Formula & Symmetry & System & experiment & Method & Result \\
\hline
Al₃PdZr₃Ge₂ & P31m & Si atom occupying a Ge lattice site (SiGe), 1/6 substitution & - & GGA-PBEsol & substitution energy -0.23 eV \\
alpha-PbO2-type titanium dioxide & - & Sc atom occupying a Ti lattice site (ScTi), 1/16 substitution & TiO2 (Pbcn): optical gap = 3.18 eV (nanostructure, roughly, taken as an indirect gap, at an unstated temperature, by EELS and diffuse reflectance, on a nanocrystalline powder) & HSE & calculated widest gap near the Fermi level 4.139 eV; calculated gap between filled and empty levels 0.000 eV \\